HSE predicts that pyrite-type manganese disulfide has a calculated electronic band gap of 2.21 eV. Experiment gives it a band gap of 2.0 eV (approximate value quoted from Zhou et al.).

r²SCAN gives MgAl$_2$SiN$_4$ (Pc, no. 7) a calculated electronic band gap of 4.62 eV.

HSE gives YBiO$_3$ (yttrium bismuth oxide) (R3c, no. 161) a calculated electronic band gap of 4.25 eV. Experiment gives YBiO3 (defective fluorite-type cubic, Fm-3m) a smallest direct gap of 3.6 eV (film, spectroscopic ellipsometry and optical transmission).

r²SCAN gives Ruddlesden–Popper Sr3Ti2O7 (I4/mmm) a calculated electronic band gap of 2.35 eV. Experiment gives it a band gap of 3.2 eV (layered perovskite).